Simulation summary

Task: estimate the r2SCAN meta-GGA result for CoCl2·2H2O [Cmce].
Answer: largest atomic magnetic moment 2.47 μB, magnetisation μ0M 0.00 T and energy of the lowest non-ferromagnetic order relative to the ferromagnetic state -83 meV per magnetic atom
Experiment gives CoH4(ClO)2 (C2/m) an ordered moment of 3.3 μB (single crystal, for Co, neutron diffraction) and a saturation moment per atom of 0.3333 μB (in a saturating field, 4 K, magnetization).

Q: What does r2SCAN+U give for FeThI5Br [C2/m]?
A: The largest atomic magnetic moment is 3.60 μB, the magnetisation μ0M is 0.00 T and the energy of the lowest non-ferromagnetic order relative to the ferromagnetic state is -2 meV per magnetic atom.

Task: estimate the r2SCAN+U result for SrFeO4 [I41/a].
Answer: largest atomic magnetic moment 1.43 μB, magnetisation μ0M 0.00 T and energy of the lowest non-ferromagnetic order relative to the ferromagnetic state -7 meV per magnetic atom

Q: What does r2SCAN meta-GGA give for FeZn3 [I4/mmm]?
A: The largest atomic magnetic moment is 2.65 μB, the magnetisation μ0M is 0.00 T, the spin polarization ratio at the Fermi energy (absolute value) is 0.0 % and the energy of the lowest non-ferromagnetic order relative to the ferromagnetic state is -149.6 meV per magnetic atom.

Q: What does r2SCANh give for trirutile MnSb2O6?
A: The largest atomic magnetic moment is 4.18 μB, the magnetisation μ0M is 0.00 T and the energy of the lowest non-ferromagnetic order relative to the ferromagnetic state is -6 meV per magnetic atom.
Measurements on MnSb2O6 (P321) find an ordered moment of 4.12 μB (for Mn, 6 K, neutron powder diffraction). Measurements on MnSb2O6 (trigonal chiral layered, P321) find a saturation moment per atom of 0.5444 μB (powder, in a saturating field, 2.4 K, pulsed-field magnetisation).

Task: estimate the r2SCAN meta-GGA result for Cm2RuSi3 [Fmmm].
Answer: largest atomic magnetic moment 6.85 μB, magnetisation μ0M 0.00 T, spin polarization ratio at the Fermi energy (absolute value) 0.0 % and energy of the lowest non-ferromagnetic order relative to the ferromagnetic state -21 meV per magnetic atom

Q: What does r2SCAN+rVV10 give for Mn2ScO4H [P2/c]?
A: The largest atomic magnetic moment is 3.84 μB, the magnetisation μ0M is 0.00 T and the energy of the lowest non-ferromagnetic order relative to the ferromagnetic state is -186 meV per magnetic atom.

Q: What does r2SCAN meta-GGA give for double perovskite Ca2ScOsO6?
A: The largest atomic magnetic moment is 1.35 μB, the magnetisation μ0M is 0.00 T and the energy of the lowest non-ferromagnetic order relative to the ferromagnetic state is -50 meV per magnetic atom.

Q: What does r2SCAN+rVV10 give for GdTe2O5Cl [P4/mmm]?
A: The largest atomic magnetic moment is 6.91 μB, the magnetisation μ0M is 0.00 T and the energy of the lowest non-ferromagnetic order relative to the ferromagnetic state is -1 meV per magnetic atom.

Task: estimate the r2SCAN+rVV10 result for GdAg2 [Imma].
Answer: largest atomic magnetic moment 7.27 μB, magnetisation μ0M 1.37 T, spin polarization ratio at the Fermi energy (absolute value) 9 % and energy of the lowest non-ferromagnetic order relative to the ferromagnetic state 5 meV per magnetic atom

Task: estimate the r2SCAN+U result for NaMnAsO4 [R-3].
Answer: largest atomic magnetic moment 4.22 μB, magnetisation μ0M 0.00 T and energy of the lowest non-ferromagnetic order relative to the ferromagnetic state -54 meV per magnetic atom

Q: What does r2SCAN+U give for Fe2SbO6 [C2]?
A: The largest atomic magnetic moment is 3.98 μB, the magnetisation μ0M is 0.12 T and the energy of the lowest non-ferromagnetic order relative to the ferromagnetic state is -83.6 meV per magnetic atom.

Task: estimate the r2SCAN meta-GGA result for Mn3As2 [Pn-3m].
Answer: largest atomic magnetic moment 4.00 μB, magnetisation μ0M 0.00 T and energy of the lowest non-ferromagnetic order relative to the ferromagnetic state -364 meV per magnetic atom
Experimentally, Mn3As2 (C2/m) has an ordered moment of 4.48 μB (for Mn, give or take 0.13, the largest of four Mn sites, at 3 K, by neutron diffraction, on a powder) and a saturation moment per atom of 0.1938 μB (magnetometry).

Q: What does r2SCAN meta-GGA give for Cs2CdPdCl6 [Fm-3m]?
A: The largest atomic magnetic moment is 1.15 μB, the magnetisation μ0M is 0.00 T and the energy of the lowest non-ferromagnetic order relative to the ferromagnetic state is -110 meV per magnetic atom.

Q: What does r2SCAN meta-GGA give for MnFeBO4 [Pnma]?
A: The largest atomic magnetic moment is 3.94 μB, the magnetisation μ0M is 0.00 T, the spin polarization ratio at the Fermi energy (absolute value) is 100 % and the energy of the lowest non-ferromagnetic order relative to the ferromagnetic state is -133 meV per magnetic atom.

Task: estimate the HSE06 hybrid DFT result for MnS [P63/mmc].
Answer: largest atomic magnetic moment 4.40 μB, magnetisation μ0M 0.00 T and energy of the lowest non-ferromagnetic order relative to the ferromagnetic state -149 meV per magnetic atom
In experiments on MnS (α, Fm-3m), the ordered moment is 5 μB (for Mn, low temperature, neutron diffraction).